LiInSe₂ (LISe) (P4̄m2) was studied in DFT-PBEsol (remark: doubtful), where its average high-frequency dielectric constant equals 6.330 and its static refractive index n(0) averaged over directions equals 2.516. In experiments on LiInSe2 (Pna21), the refractive index is 2.2566 (single crystal, at 10000 nm, greatest principal value, as-grown crystal, n_Z).
HfSiO₄ (hafnium orthosilicate) (I4₁/amd) (biaxially strained by +3% in the (001) plane) was studied in LAK, where its calculated lowest direct bandgap equals 5.962 eV.
Within DFT-PBEsol, GeNa₂Te₄Zn (I4̄) is found to have a mean atomic volume of 33 A^3/atom.
Within PET-OMAD-S (machine-learned potential), AgSeTl (Pnma) is found to have a mean atomic volume of 23 A^3/atom. In the lab, it shows a volume of 25.11 Å³/atom (diffraction).